DFT results

LDA predicts that the alpha-Ge₂Mo(100) surface (9.5 Å slab) has a workfunction of 4.97 eV.
LDA gives the Pt₃W(100) surface [I4/mmm, #139] (7.8 Å slab) a workfunction of 5.70 eV.
LDA predicts that a freestanding sheet of Te₂Zr [P3̄m1, #164] (2 monolayers) has a workfunction of 5.09 eV.
PBEsol predicts that the CHfNTi(112̄0) surface [R3m, #160] (9.5 Å slab) has a workfunction of 3.10 eV.
PBE gives the MoN₂Ti(101̄0) surface [P3̄m1, #164] (4.9 Å slab) a workfunction of 3.93 eV.
optB88-vdW predicts that a slab cut parallel to the (111) plane of CoSi₂ (ca. 9 Å thick, outermost silicon exchanged for tungsten) has a workfunction of 3.96 eV.
PBEsol gives the Heusler Co₂MnSi(110) surface (3.9 Å slab) a workfunction of 4.74 eV.
vdW-DF-cx predicts that the Hf₂N₃Ti(100) surface [C2/m, #12] (6.6 Å slab) has a workfunction of 2.42 eV.
PBEsol predicts that the PtSi₄(101) surface [P4/nbm, #125] (5.4 Å slab) has a workfunction of 4.87 eV.
PBEsol predicts that the GeW(001) surface [P2₁3, #198] (7.5 Å slab) has a workfunction of 4.35 eV.
LDA predicts that a freestanding sheet of Bi₃Se₄ [R3̄m, #166] (thickness 1 layer) has a workfunction of 4.88 eV.
PBEsol predicts that the V₂W₃(110) surface [C2/m, #12] (8.2 Å slab) has a workfunction of 4.51 eV.
r²SCAN gives the Ga₃NSb₂(100) surface [I4̄m2, #119] (3.9 Å slab) a workfunction of 4.52 eV.
r²SCAN predicts that the (110) surface of rock-salt PbSe [Fm-3m] (6.6 Å film) has a workfunction of 4.41 eV.
WC gives the CMoW(112̄0) surface [P3m1, #156] (6.1 Å slab) a workfunction of 4.01 eV.
PBE gives a slab cut parallel to the (100) plane of Cu₂Sb (approximately 8 Å thick) a workfunction of 4.66 eV.
PBEsol gives the (111) surface of L12 TiNi3 [Pm-3m] (8.2 Å film) a workfunction of 5.01 eV.
RPBE+D3 gives the GaSb(100) surface [I4̄m2, #119] (11.1 Å slab) a workfunction of 4.18 eV. In the lab, GaSb (F-43m) shows a work function of 4 eV (single crystal, (100) face, p-type).
PBEsol predicts that the (110) surface of MoGeSi [I4mm] (4.6 Å film) has a workfunction of 4.31 eV.
LDA gives the AgCrS₂(112̄0) surface [R3m, #160] (7.1 Å slab) a workfunction of 5.07 eV.
r²SCAN predicts that the ordered Ba₀.₂Sr₀.₈(0001) surface [R3̄m, #166] (17.2 Å slab) has a workfunction of 2.57 eV.
rev-vdW-DF2 gives the Pt₂Si(101) surface [I4/mmm, #139] (16.4 Å slab) a workfunction of 5.21 eV. As measured, Pt2Si (I4/mmm) has a work function of 5.17 eV (photoemission in ultrahigh vacuum).
LDA predicts that the Cu₂Pt(112̄0) surface [P3̄m1, #164] (6.7 Å slab) has a workfunction of 5.10 eV.
PBEsol predicts that the (11-20) surface of ZrWTi2C4 [R-3m] (4.7 Å film) has a workfunction of 3.98 eV.
PBEsol gives a freestanding sheet of S₃Se₃Sn₂Ta (remark: doubtful) a workfunction of 5.48 eV.
PBEsol gives the CHf₂N₃V₂(010) surface [C2/m, #12] (4.6 Å slab) a workfunction of 3.73 eV.
PBE+SOC gives a freestanding sheet of 2H-NbS₂ [P6₃/mmc, #194] (thickness 1 layer) a workfunction of 6.06 eV.
PBEsol predicts that the MnSiY(100) surface [P4/nmm, #129] (7.8 Å slab) has a workfunction of 3.46 eV.
PBE predicts that the CN₂Zr₃(001) surface [I4/mmm, #139] (6.9 Å slab) has a workfunction of 2.30 eV.
PBEsol predicts that the GeSiTi(010) surface [Fdd2, #43] (6.4 Å slab) has a workfunction of 4.03 eV.
r²SCAN predicts that the Al₄CuRu(112̄0) surface [R3̄m, #166] (4.1 Å slab) has a workfunction of 4.39 eV.
PBEsol predicts that a slab cut parallel to the (001) plane of CTa (ca. 11 Å thick, outermost tantalum exchanged for niobium) has a workfunction of 3.70 eV.